Computed values

According to HSE06, In$_7$P$_2$Sb$_5$ in P1, #1 has a calculated max. energy gap near E$_F$ of 0.258 eV and a calculated E$_{LUMO}$ − E$_{HOMO}$ of 0.258 eV.
According to MS-B86bl, the Pd$_\text{Si}$ defect in beta-Si$_3$N$_4$ (1 in every 18 substituted) has a calculated max. energy gap near E$_F$ of 2.863 eV and a calculated E$_{LUMO}$ − E$_{HOMO}$ of 0.405 eV. Measurements on undoped Si3N4 (amorphous) find a band gap of 5.0 eV (approximate value).
According to SCAN+rVV10, the V$_\text{As}^{×}$ defect (site 3 of 4) in BeAs$_2$ in P2$_1$/c, #14 (48 atoms per supercell) has a calculated max. energy gap near E$_F$ of 0.237 eV and a calculated E$_{LUMO}$ − E$_{HOMO}$ of 0.237 eV.
At the WC level, neutral antisite S on the Se sublattice in tetragonal Zn₄SSeTe₂ in I-4, #82 (32-atom supercell) shows a calculated max. energy gap near E$_F$ of 1.388 eV and a calculated E$_{LUMO}$ − E$_{HOMO}$ of 1.388 eV.
According to HISS, the Zr$_\text{Te}$ defect in TeO$_3$ in R$\bar{3}$c, #167 (1 in every 8 substituted) has a calculated max. energy gap near E$_F$ of 3.087 eV, a calculated E$_{LUMO}$ − E$_{HOMO}$ of 0.000 eV, a total magnetization of the cell of 2 Bohr magnetons and a highest spin moment of any atom of 0.206 Bohr magnetons. Experimentally, undoped TeO3 (VF3-type rhombohedral (phase I, beta-TeO3), R-3c) has a band gap of 3.25 eV (powder).
According to HSE06, the Zn$_\text{Te}^{×}$ defect (site 5 of 5) in Zn$_6$SeTe$_5$ in Pm, #6 (24 atoms per supercell) has a calculated max. energy gap near E$_F$ of 0.519 eV and a calculated E$_{LUMO}$ − E$_{HOMO}$ of 0.000 eV.
At the DD-RSH-CAM level, ScBi$_2$SbTe$_6$ in Pm, #6 shows a calculated max. energy gap near E$_F$ of 0.943 eV and a calculated E$_{LUMO}$ − E$_{HOMO}$ of 0.943 eV.
According to HISS, the V$_\text{O}^{×}$ defect (next to 1 Sn and 3 Zn) in MgZn$_3$Sn$_2$O$_8$ in Imm2, #44 (28 atoms per supercell) has a calculated max. energy gap near E$_F$ of 2.358 eV and a calculated E$_{LUMO}$ − E$_{HOMO}$ of 2.358 eV.